{"formula": "KZnSb", "sg": "P63/mmc", "xc": "r2SCAN", "a-axis length [Å]": 4.523, "length of lattice vector c [Å]": 10.57, "density [g/cm³]": 4.013, "⟨dNN⟩ [Å]": 2.979, "measured": "a = 4.54, c = 10.5 Å"}
{"formula": "beta-WB", "sg": "Cmcm", "case": "under uniaxial strain of +1.2% in the [010] direction", "xc": "r2SCAN", "a-axis length [Å]": 3.150, "b-axis lattice constant [Å]": 8.559, "length of lattice vector c [Å]": 3.082, "density [g/cm³]": 15.56, "⟨dNN⟩ [Å]": 2.087, "shortest B–neighbor distance in the first coordination shell [Å]": 1.857, "measured": "WB (Cmcm): a = 3.135, b = 8.454, c = 3.066 Å (on the paper's own axes); unstrained WB (β, Cmcm): density 16 g/cm³"}
{"formula": "tetragonal FrLiHgSe2", "sg": "I-4m2", "xc": "r2SCAN", "a-axis length [Å]": 4.440, "length of lattice vector c [Å]": 15.02, "density [g/cm³]": 6.599, "⟨dNN⟩ [Å]": 2.928, "mean Se–neighbor distance (4 nearest neighbors) [Å]": 2.698}
{"formula": "orthorhombic Ti6Nb2VZn3", "sg": "Cmmm", "case": "+2.4% (001) biaxial strain", "xc": "r2SCAN", "a-axis length [Å]": 4.652, "b-axis lattice constant [Å]": 13.99, "length of lattice vector c [Å]": 6.017, "density [g/cm³]": 6.106, "⟨dNN⟩ [Å]": 2.738, "shortest V–neighbor distance in the first coordination shell [Å]": 2.712}
{"formula": "Cs2AgRhCl6", "sg": "P-3m1", "xc": "r2SCAN", "a-axis length [Å]": 7.216, "length of lattice vector c [Å]": 6.550, "density [g/cm³]": 3.875, "⟨dNN⟩ [Å]": 2.658, "shortest Cs–neighbor distance in the first coordination shell [Å]": 3.614, "distance from cesium to the furthest atom in its first coordination sphere [Å]": 3.630}
{"formula": "tetragonal K2SrSnS4", "sg": "I-42m", "xc": "r2SCAN", "a-axis length [Å]": 7.700, "length of lattice vector c [Å]": 7.315, "density [g/cm³]": 3.161, "⟨dNN⟩ [Å]": 2.676}
{"formula": "monoclinic Y2PtGa3", "sg": "Cm", "xc": "PBEsol", "a-axis length [Å]": 10.19, "b-axis lattice constant [Å]": 4.384, "length of lattice vector c [Å]": 7.026, "density [g/cm³]": 8.328, "⟨dNN⟩ [Å]": 2.692, "lattice angle β of the conventional cell [deg]": 132.3}
{"formula": "tetragonal Ta2RuNiSn2", "sg": "I-42d", "xc": "r2SCAN", "a-axis length [Å]": 6.077, "length of lattice vector c [Å]": 12.11, "density [g/cm³]": 11.27, "⟨dNN⟩ [Å]": 2.603}
{"formula": "tetragonal Ta5Rh", "sg": "P4/mmm", "case": "-2% (001) biaxial strain", "xc": "r2SCAN", "a-axis length [Å]": 3.193, "length of lattice vector c [Å]": 9.999, "density [g/cm³]": 16.42, "⟨dNN⟩ [Å]": 2.796, "shortest Ta–neighbor distance in the first coordination shell [Å]": 2.768, "distance from tantalum to the furthest atom in its first coordination sphere [Å]": 3.412}
{"formula": "AgZn2AlS4", "sg": "I-42m", "xc": "r2SCAN", "a-axis length [Å]": 5.538, "length of lattice vector c [Å]": 10.63, "density [g/cm³]": 4.012, "⟨dNN⟩ [Å]": 2.314, "mean S–neighbor distance (4 nearest neighbors) [Å]": 2.370}
{"formula": "trigonal InAl5As3Sb3", "sg": "P3m1", "case": "-0.5% (11-20) biaxial strain", "xc": "HSE06", "a-axis length [Å]": 4.228, "length of lattice vector c [Å]": 20.70, "density [g/cm³]": 4.334, "⟨dNN⟩ [Å]": 2.544, "shortest Sb–neighbor distance in the first coordination shell [Å]": 2.618, "distance from antimony to the furthest atom in its first coordination sphere [Å]": 2.656}
{"formula": "TlSe-type In0.5Ga0.5Te", "xc": "r2SCAN", "a-axis length [Å]": 8.540, "length of lattice vector c [Å]": 6.785, "density [g/cm³]": 5.903, "⟨dNN⟩ [Å]": 2.837, "shortest In–neighbor distance in the first coordination shell [Å]": 3.393, "distance from indium to the furthest atom in its first coordination sphere [Å]": 3.599}
{"formula": "tetragonal CaCu2Zn2", "sg": "I4/mmm", "xc": "r2SCAN", "a-axis length [Å]": 4.104, "length of lattice vector c [Å]": 10.26, "density [g/cm³]": 5.724, "⟨dNN⟩ [Å]": 2.566}
{"formula": "monoclinic ordered CdSnAs0.5Sb1.5", "sg": "C2", "case": "under uniaxial strain of +1.5% in the [100] direction", "xc": "r2SCAN", "a-axis length [Å]": 14.42, "b-axis lattice constant [Å]": 6.435, "length of lattice vector c [Å]": 6.438, "density [g/cm³]": 5.609, "⟨dNN⟩ [Å]": 2.727, "shortest Sn–neighbor distance in the first coordination shell [Å]": 2.664}
{"formula": "rhombohedral PdRuF6", "sg": "R-3", "case": "+1% (0001) biaxial strain", "xc": "r2SCAN", "a-axis length [Å]": 5.081, "length of lattice vector c [Å]": 14.06, "density [g/cm³]": 5.095, "⟨dNN⟩ [Å]": 1.955, "shortest Pd–neighbor distance in the first coordination shell [Å]": 2.159, "distance from palladium to the furthest atom in its first coordination sphere [Å]": 2.159}
{"formula": "orthorhombic ordered Mg0.25Zn0.75O", "sg": "Cmcm", "xc": "PBEsol", "a-axis length [Å]": 7.796, "b-axis lattice constant [Å]": 7.797, "length of lattice vector c [Å]": 6.497, "density [g/cm³]": 4.784, "⟨dNN⟩ [Å]": 1.939}
{"formula": "trigonal MoSiGe", "sg": "P3_212", "case": "+0.75% (0001) biaxial strain", "xc": "HSE06", "a-axis length [Å]": 4.709, "length of lattice vector c [Å]": 6.622, "density [g/cm³]": 7.703, "⟨dNN⟩ [Å]": 2.587, "shortest Si–neighbor distance in the first coordination shell [Å]": 2.586, "distance from silicon to the furthest atom in its first coordination sphere [Å]": 2.731}
{"formula": "hexagonal ZnMoN2", "sg": "P6_3/mmc", "xc": "HSE06", "a-axis length [Å]": 2.889, "length of lattice vector c [Å]": 10.69, "density [g/cm³]": 8.137, "⟨dNN⟩ [Å]": 2.118, "shortest Zn–neighbor distance in the first coordination shell [Å]": 2.177, "distance from zinc to the furthest atom in its first coordination sphere [Å]": 2.177}
{"formula": "monoclinic In3NAsSb", "sg": "Cm", "xc": "PBEsol", "a-axis length [Å]": 7.055, "b-axis lattice constant [Å]": 4.097, "length of lattice vector c [Å]": 10.54, "density [g/cm³]": 6.055, "⟨dNN⟩ [Å]": 2.434, "mean As–neighbor distance (4 nearest neighbors) [Å]": 2.582}
{"formula": "tetragonal Bi2VSbO8", "sg": "I-4", "case": "5 GPa", "xc": "r2SCAN", "a-axis length [Å]": 5.196, "length of lattice vector c [Å]": 11.35, "density [g/cm³]": 7.790, "⟨dNN⟩ [Å]": 1.898, "shortest Bi–neighbor distance in the first coordination shell [Å]": 2.349, "distance from bismuth to the furthest atom in its first coordination sphere [Å]": 2.508}
{"formula": "rhombohedral Zr2VMo", "sg": "R-3m", "xc": "PBEsol", "a-axis length [Å]": 4.653, "length of lattice vector c [Å]": 11.54, "density [g/cm³]": 7.579, "⟨dNN⟩ [Å]": 2.853}
{"formula": "Ga2Se2Te", "sg": "R-3m", "xc": "r2SCAN+rVV10", "a-axis length [Å]": 3.776, "length of lattice vector c [Å]": 28.68, "density [g/cm³]": 5.979, "⟨dNN⟩ [Å]": 2.589, "shortest Te–neighbor distance in the first coordination shell [Å]": 2.965, "distance from tellurium to the furthest atom in its first coordination sphere [Å]": 2.965}
{"formula": "rhombohedral NiHgF6", "sg": "R-3", "xc": "r2SCAN", "a-axis length [Å]": 4.998, "length of lattice vector c [Å]": 13.96, "density [g/cm³]": 6.160, "⟨dNN⟩ [Å]": 1.844}
{"formula": "monoclinic PdAlTe4", "sg": "C2/m", "case": "-1.6% (001) biaxial strain", "xc": "r2SCAN", "a-axis length [Å]": 12.67, "b-axis lattice constant [Å]": 4.009, "length of lattice vector c [Å]": 7.001, "density [g/cm³]": 6.803, "⟨dNN⟩ [Å]": 2.717, "shortest Te–neighbor distance in the first coordination shell [Å]": 2.686}